Within PET-OMat-S (machine-learned potential), MgCd2Se2Te [Imm2] (remark: without LO-TO splitting) is found to have a highest-frequency Γ mode without LO–TO splitting of 264 1/cm.

YAgSe2 [P3m1] (on the lattice of YAgS2) was studied in DFT (PBEsol), where its calculated band gap equals 1.26 eV.

TiAl3-type VPt3 ((100)-plane biaxial strain: +1%) was studied in MACE-MPA-0 (machine-learned potential), where its volume equals 15.1 Å³ per atom. In the lab, unstrained VPt3 (I4/mmm) shows a volume of 14.36 Å³/atom (diffraction).

Ta5NbC6 [P-62m] was studied in PET-OMAD-S (machine-learned potential), where its elastic stiffness c44 equals 140.9 GPa, its highest zone-center phonon frequency of the computed cell equals 776.3 1/cm, its ν (Hill average) equals 0.298, its longitudinal acoustic velocity (polycrystalline average) equals 6.027 km s⁻¹, its polycrystalline shear wave velocity equals 3.231 km s⁻¹ and its Debye temperature derived from elastic moduli equals 469.6 K.

Within HSE06+D3(BJ), C2F6S [P2_1/m] is found to have a lowest optical phonon frequency at Γ (imaginary shown as negative) of 15.12 1/cm.

Within r2SCAN meta-GGA, LiZn2AlSe4 [I-42m] is found to have a calculated direct gap E_g,dir of 2.602 eV.

BSCl [P2_1/m] was studied in AFQMC, where its E_coh equals 4.206 eV per atom.

Within DFT-LDA, CsTlO2 [R-3m] ((0001)-plane biaxial strain: -0.75%) is found to have a static dielectric constant of 15.8.

Within r2SCAN meta-GGA, Ta4MoC4 [I4/m] (remark: without LO-TO splitting) is found to have a highest-frequency Γ mode without LO–TO splitting of 731 1/cm.

MgScInSi [Pmmm] was studied in r2SCAN meta-GGA, where its DOS near E_F (about ±0.2 eV) equals 0.448 states/eV per atom, its avg. Fermi velocity v_F equals 6.247 10⁵ m/s, its direction-averaged Drude plasma frequency equals 5.915 eV and its direction-averaged ρλ equals 11.14 10⁻¹⁶ Ω m².

Within HSE06 hybrid DFT, MgCd2HgS4 [Pm] (-1.2% axial strain in the [001] direction) is found to have a calculated band gap of 2.14 eV.

Within r2SCAN meta-GGA, Pb3SnSe4 [R-3m] ((0001)-plane biaxial strain: -2%) is found to have a total energy per atom referenced to zero strain of 5.647 meV atom⁻¹ and a half-trace of the in-plane stress tensor (compression negative) of -1.585 GPa.